According to r2SCAN+SOC, Al2As2InP (P3m1) has a volume of 23.8 Å3/atom.

According to PET-OMat-S (machine-learned potential), AlGaP2 (P3m1) (under uniaxial strain of -1.5% in the [11-20] direction) has a volume of 20.7 Å3/atom.

According to MACE-MPA-0 (machine-learned potential), MoS9W2 (Cmmm) (at p = 2 GPa) has a volume of 25.8 Å3/atom.

At the DFT-PBEsol level, Hf4Si5W (R-3m) shows a volume of 17.9 Å3/atom.

At the MACE-MPA-0 (machine-learned potential) level, O6Sr2TiZr (P4/mmm) shows a volume of 13.5 Å3/atom.

At the MACE-MPA-0+D3(BJ) (machine-learned potential) level, As3Ga4In3Sb4 (R3m) shows a volume of 28.7 Å3/atom.

According to PBE+D3, Cd3SeTe2 (Cm) (Cm site ordering, fraction of unlike pairs = 44%) has a volume of 32.9 Å3/atom.

According to DFT-PBEsol, Cd4HgSe5 (I-4m2) has a volume of 28.4 Å3/atom.

At the GFN1-xTB (tight binding) level, beta-tin elemental silicon (I4_1/amd) (under uniaxial strain of -2.4% in the [110] direction) shows a volume of 16.7 Å3/atom. Measurements on unstrained Si (Fd-3m) find a volume of 20.02 Å³/atom (300 K, diffraction).

According to DFT-PBE, B-diniobium pentoxide (C2/c) has a volume of 12.4 Å3/atom. When it is measured, the volume is 11.91 Å³/atom (diffraction).

At the DFT-PBEsol level, ScNbMo2 (P2/m) shows a volume of 16.8 Å3/atom.

At the PBE+D3(BJ) level, SnSTe (R3m) shows a volume of 25.6 Å3/atom.

At the DFT-PBEsol level, cubic tripotassium bismuthide (Fm-3m) (under uniaxial strain of +2% in the [110] direction) shows a volume of 39.4 Å3/atom. Experiment gives unstrained K3Bi (P63/mmc) a volume of 45.17 Å³/atom (diffraction).

At the PBE+U level, Cu2MoO8V3 (C2/m) shows a volume of 11.5 Å3/atom.

According to DFT-PBE, F2NNa4P (P3m1) has a volume of 17.0 Å3/atom.

At the PET-OMAD-S (machine-learned potential) level, Cu3GaN (Pm-3m) (at 5 GPa) shows a volume of 11.6 Å3/atom.

At the DFT-PBEsol level, C2HfTa (R-3m) shows a volume of 11.6 Å3/atom.

According to rigid-ion Morse (force field), MgO4Zn3 (P3m1) (at p = 6 GPa) has a volume of 11.3 Å3/atom.

According to DFT-PBEsol, scandium orthoaluminate (ScAlO3) (I4/mcm) (at p = 3 GPa) has a volume of 9.2 Å3/atom. Measurements on ScAlO3 (Pnma) at ambient pressure find a volume of 9.30 Å³/atom (293 K, diffraction).

At the DFT-PBE level, NbSi (Cmmm) shows a volume of 16.0 Å3/atom.

According to EAM (force field), Al10MoW (P312) (at p = 4 GPa) has a volume of 16.1 Å3/atom.

According to DFT (LDA), SnTe2Zn (Pmmn) (at p = 4 GPa) has a volume of 24.5 Å3/atom.

According to LAK, Hf2N4TiZr (P2/m) (+2% (001) biaxial strain) has a volume of 11.8 Å3/atom.

According to DFT-PBE, Co6Ga5Sc3 (Pmmn) has a volume of 14.3 Å3/atom.